DFT results

Task: estimate the WC result for CsRbLiAlH6 [P3m1].
Answer: me* 0.44 mₑ

Task: estimate the PBEsol result for FeP (iron monophosphide) [No. 109].
Answer: cell volume per atom 11.5 Å^3/atom
Experimentally, FeP (Pna21) has a volume of 11.65 Å³/atom (diffraction).

Q: What does HSE06 give for Nb5In [P-62m] (on the lattice of Zr5In)?
A: The calculated band-gap energy is 0.00 eV.

Task: estimate the r2SCAN result for BaPdCuGa [No. 160].
Answer: cell volume per atom 23.3 Å^3/atom

Task: estimate the r2SCAN+rVV10 result for Be₃ZnSeTe₃ [No. 160].
Answer: E_form -0.53 eV atom⁻¹

Task: estimate the HSEsol+SOC result for HfZrTi2Ta4Ge4 [Amm2].
Answer: DOS within ~0.4 eV of EF 0.404 states/eV per atom

Q: What does r2SCAN give for SrZnSn [No. 194]?
A: The cell volume per atom is 28.2 Å^3/atom.

Task: estimate the PBEsol result for Rb₄MgP₂ [No. 166].
Answer: direction-averaged hole mass mh (harmonic mean) 2.114 mₑ, isotropic shear modulus μ (Hill approximation) 6.76 GPa, aggregate Young's modulus Y (VRH) 17.61 GPa, elastic modulus C11 25.89 GPa and elastic modulus C12 9.76 GPa

Task: estimate the r2SCAN result for Si₅CGe₄ [No. 160] (uniaxial [0001] strain of -1%).
Answer: wavenumber of the lowest-lying optical phonon at the Brillouin zone centre (negative if imaginary) 65.57 1/cm

Q: What does r2SCAN give for VHfWC₃ [No. 164]?
A: The theoretical density is 11.82 g cm⁻³, the average nearest-neighbour interatomic distance is 2.166 Å, the a-axis length is 3.103 Å, the c-axis lattice parameter is 15.14 Å and the mean distance between the tungsten site and the 6 closest atoms is 2.180 Å.

Q: What does AM05 give for CdGePBi [No. 24]?
A: The cell volume per atom is 27.7 Å^3/atom.

Q: What does HSE06 give for Zr₂AgAl [No. 123] (+1.5% strain along the [110] axis, no transverse cell relaxation) (remark: doubtful: the average over energy may be far from the value at the Fermi level itself, and can even change the other way)?
A: The DOS within ~0.2 eV of EF is 0.634 states/eV per atom.

Task: estimate the r2SCAN result for Ti₂Pt₂SnSi [No. 115].
Answer: cell volume per atom 18.3 Å^3/atom

Q: What does N12 give for AuSbSn [F-43m]?
A: The wavenumber of the lowest-lying optical phonon at the Brillouin zone centre (negative if imaginary) is 90.33 1/cm.

Q: What does PBEsol give for MnTe₅ [No. 10]?
A: The bulk modulus K is 31 GPa.

Q: What does PET-MAD-S 1.6 (machine-learned potential) give for BeCdSeTe [No. 25] ((100) plane strained biaxially by +1.5%, remaining dimensions unchanged) (remark: without LO-TO splitting)?
A: The highest-frequency Γ mode without LO–TO splitting is 447 1/cm.